Task: estimate the MACE-MPA-0 (machine-learned potential) result for GdCoAl2 in Cmmm (remark: without LO-TO splitting).
Answer: top zone-centre optical mode 412 cm⁻¹

Q: What does r²SCAN give for VW<sub>3</sub>O<sub>8</sub> in No. 71 (-3.6% uniaxial strain along [001])?
A: The mean density of states in a window of roughly ±0.4 eV centred on E<sub>F</sub> is 0.325 states/eV per atom, the spin polarisation of the electronic states near the Fermi level is -17.82 %, the largest atomic spin magnetic moment is 1.821 Bohr magnetons and the axial stress under uniaxial loading (tensile positive) is -20.16 GPa.

Task: estimate the HSEsol result for Mn<sub>3</sub>Ga<sub>2</sub>Si in No. 65 (on the lattice of Mn3Al2Si).
Answer: theoretical bandgap energy 0.0 eV

Q: What does MACE-MPA-0 (machine-learned potential) give for RhAgNiAl<sub>5</sub> in No. 156?
A: The volume per atom is 15 Å³/atom.

Q: What does SCAN+rVV10 give for TaW<sub>3</sub>S<sub>5</sub>Te<sub>3</sub> in No. 156?
A: The ΔH<sub>f</sub> is -0.6 eV atom⁻¹.

Q: What does PET-OMat-S (machine-learned potential) give for TaNbCo<sub>4</sub> in No. 164?
A: The Hill shear modulus is 96.49 GPa, the VRH-averaged elastic modulus E is 250.5 GPa, the elastic stiffness coefficient c<sub>11</sub> is 366.0 GPa, the elastic stiffness coefficient c<sub>12</sub> is 137.5 GPa, the elastic stiffness coefficient c<sub>13</sub> is 127.6 GPa and the elastic stiffness coefficient c<sub>33</sub> is 344.6 GPa.

Q: What does r²SCAN give for BaCo<sub>2</sub>Si in No. 194 (-3.6% biaxial strain in the (0001) plane, other dimensions held)?
A: The mean density of states in a window of roughly ±0.2 eV centred on E<sub>F</sub> is 0.428 states/eV per atom, the spin polarisation of the electronic states near the Fermi level is 14.49 % and the largest atomic spin magnetic moment is 1.610 Bohr magnetons.

Q: What does HSE06 give for BaMgAg<sub>2</sub>V<sub>2</sub>O<sub>8</sub> in No. 147?
A: The cell parameter a is 5.520 angstrom, the lattice parameter c is 7.260 angstrom, the ρ<sub>calc</sub> is 5.263 g/cm³ and the nearest-neighbor distance averaged over all atoms is 1.904 angstrom.

Task: estimate the PBEsol result for ZrTiVN<sub>3</sub> in No. 156.
Answer: mean density of states in a window of roughly ±0.2 eV centred on E<sub>F</sub> 0.509 states/eV per atom

Task: estimate the PET-OMAD-S (machine-learned potential) result for MgCu<sub>2</sub>O<sub>3</sub> in No. 59 (-1% uniaxial strain along [100]).
Answer: volume per atom 10 Å³/atom
Measurements on unstrained MgCu2O3 (Pmmn) find a volume of 9.94 Å³/atom (diffraction).

Task: estimate the PBEsol result for V<sub>3</sub>Mn<sub>4</sub>Ga in No. 166 (on the lattice of V3Mn4Si).
Answer: theoretical bandgap energy 0.0 eV

Q: What does PET-OMat-S (machine-learned potential) give for AgCuHgGeTe<sub>4</sub> in No. 40?
A: The ΔH<sub>f</sub> is -0.1 eV atom⁻¹.

Task: estimate the r²SCAN result for U3Si in I4/mcm (+1.6% biaxial strain in the (100) plane).
Answer: lattice parameter c 8.672 angstrom, ρ<sub>calc</sub> 15.92 g/cm³, nearest-neighbor distance averaged over all atoms 2.874 angstrom, minimum first-shell coordination distance d<sub>min</sub> of U 2.849 angstrom, maximum distance from U to its first-shell neighbors 3.218 angstrom and strain along the (100) plane normal -0.903 %
When unstrained U3Si (U3Si type, I4/mcm) is measured, a = 6.03, c = 8.7 Å. When unstrained U3Si (ε, body-centred tetragonal, I4/mcm) is measured, the density is 15.58 g/cm³ (theoretical density).

Q: What does PET-OMAD-S (machine-learned potential) give for Ir<sub>3</sub>Si in No. 140 (+1.5% biaxial strain in the (001) plane)?
A: The volume per atom is 14 Å³/atom.

Q: What does r2SCAN+D3(BJ) give for Ta<sub>2</sub>ZrS<sub>2</sub>Se<sub>4</sub> in No. 156?
A: The volume per atom is 23 Å³/atom.

Q: What does LDA give for PdNiSn<sub>2</sub> in No. 99?
A: The mean density of states in a window of roughly ±0.2 eV centred on E<sub>F</sub> is 0.390 states/eV per atom and the mean Fermi velocity ⟨v<sub>F</sub>⟩ is 5.958 10⁵ m/s.

Q: What does PBEsol+U give for MnGa<sub>2</sub>Se<sub>4</sub> in No. 82 (spins up-up-down-down)?
A: The net magnetization is 0.0 μB/atom.

Q: What does HSE06 give for Ru2AgCu3 in Amm2 (+3% uniaxial strain along [001], other dimensions held)?
A: The mean density of states in a window of roughly ±0.2 eV centred on E<sub>F</sub> is 0.609 states/eV per atom, the energy difference ΔE with respect to the unstrained lattice is 7.701 meV atom⁻¹ and the axial stress under uniaxial loading (tensile positive) is 5.765 GPa.

Task: estimate the r²SCAN result for Ti<sub>6</sub>Al<sub>3</sub>C<sub>2</sub>N in No. 182.
Answer: mean density of states in a window of roughly ±0.4 eV centred on E<sub>F</sub> 0.390 states/eV per atom

Task: estimate the PBEsol result for Cu<sub>4</sub>Ag<sub>3</sub>Sn<sub>3</sub> in No. 156 (remark: doubtful).
Answer: mean density of states in a window of roughly ±0.2 eV centred on E<sub>F</sub> 0.361 states/eV per atom

Q: What does TM give for NiAuCo<sub>3</sub>In in No. 187?
A: The ΔH<sub>f</sub> is 0.2 eV atom⁻¹.

Task: estimate the HSE06 result for KFeO<sub>3</sub> in No. 221 (on the lattice of KOsO3).
Answer: mean density of states in a window of roughly ±0.2 eV centred on E<sub>F</sub> 0.280 states/eV per atom, spin polarisation of the electronic states near the Fermi level -48.64 %, Hill shear modulus 75.54 GPa, VRH-averaged elastic modulus E 175.5 GPa, elastic stiffness coefficient c<sub>11</sub> 177.1 GPa and elastic stiffness coefficient c<sub>44</sub> 80.99 GPa

Task: estimate the r²SCAN result for Mg4Rh2PtAu in R-3m (+1% biaxial strain in the (0001) plane).
Answer: volume per atom 15 Å³/atom

Task: estimate the N12 result for NaCaP in No. 216.
Answer: electron effective mass m* 0.66 mₑ